BaPdAgZn (space group R3m) was studied in DFT-r2SCAN, where its phonon contribution to the basal-plane electrical resistivity at 300 K equals 12.15 μΩ cm, its phonon resistivity ρ$_{ph}$ parallel to c at T = 300 K equals 56.27 μΩ cm, its electron-phonon coupling constant λ equals 0.255 and its electronic MFP λ$_{e}$ (T = 300 K) equals 12.07 nm. V2CGe (space group R-3m) was studied in r2SCAN+SOC, where its E$_{form}$ equals -0.47 eV atom⁻¹. Au$_{2}$Br$_{2}$Cl$_{2}$Hg (space group C2) was studied in DFT-PBEsol, where its mean electronic dielectric constant ε$_{∞}$ equals 5.033, its static refractive index n(0) averaged over directions equals 2.244 and its minimum optical phonon frequency ω$_{min}$ at the Γ point (imaginary modes negative) equals -27.02 cm^-1. SnTe2 (space group P-3m1) was studied in rVV10, where its minimum optical phonon frequency ω$_{min}$ at the Γ point (imaginary modes negative) equals 92.32 cm^-1. Within DD-PBE0+SOC, Sr2InBiO6 (space group C2/m) is found to have a calculated minimum direct band gap of 2.404 eV. Experiment gives MoRh3 (P63/mmc) a volume of 14.02 Å³/atom (diffraction). Within DFT-HSE06, D019 MoRh3 (space group P63/mmc) is found to have an average volume per atom of 13.7 Å³/atom. Within DFT-PBEsol, AuInNi (space group Imma) (+3% [010] uniaxial strain) is found to have a density of electronic states g(E) within roughly 0.2 eV on either side of the Fermi level of 0.437 states/eV per atom, a strain-induced change in total energy of 3.597 meV atom⁻¹ and a uniaxial tensile stress (negative in compression) of 2.227 GPa. CdZn4Se4Te (space group R3m) was studied in SevenNet-l3i5 (machine-learned potential) (remark: without LO-TO splitting), where its top zone-centre optical mode equals 209 cm^-1. Within PET-OMat-S (machine-learned potential), InLiSeTe (space group R3m) is found to have a second-order elastic constant C$_{44}$ of 5.55 GPa, a Voigt-Reuss-Hill Poisson ratio ν$_{VRH}$ of 0.297, an aggregate compressional wave velocity V$_{P}$ of 2.688 km s⁻¹, a polycrystalline transverse sound velocity of 1.445 km s⁻¹ and a Debye temperature from elastic constants of 153.1 K. C$_{6}$Si$_{5}$Sn (space group P3m1) was studied in MVS, where its conduction-band effective mass equals 0.46 m_e. Within DFT (LDA), NiAs-type IrSn (space group P63/mmc) is found to have a density of electronic states g(E) within roughly 0.2 eV on either side of the Fermi level of 0.377 states/eV per atom and a ⟨v$_{F}$⟩ of 8.226 10⁵ m/s. As measured, unstrained HfO2 (P21/c) has a volume of 11.53 Å³/atom (diffraction). Within DFT-PBEsol, HfO2 (space group P42/nmc) (-2.4% biaxial strain in the (001) plane) is found to have an average volume per atom of 10.4 Å³/atom. AgCu$_{4}$Nb (space group F$\bar{4}$3m) was studied in DFT (LDA), where its density of electronic states g(E) within roughly 0.2 eV on either side of the Fermi level equals 0.448 states/eV per atom. Within r2SCAN+SOC, Hf2W2N3 (space group Imm2) is found to have an average volume per atom of 12.0 Å³/atom. Within DFT-PBEsol, CuGaSrZn$_{2}$ (space group Imm2) (remark: without LO-TO splitting) is found to have a top zone-centre optical mode of 194 cm^-1. LiNaSe$_{4}$SiZn (space group Pc) was studied in DFT-HSE06, where its average volume per atom equals 25.1 Å³/atom.